Mg4O5Zn(100) slab (C2/m), 8.6 Å thick layer / revPBE+U (remark: doubtful: it includes the strain energy of another functional's geometry) / surface energy 2.9 J/m²
half-Heusler MnNiSb (F-43m) / AM05 / density of states within about 0.4 eV of the Fermi level 0.298 states/eV per atom / largest spin moment on one atom 3.604 μB [expt.: ordered moment 3.85 μB (for Mn, XMCD sum rules)]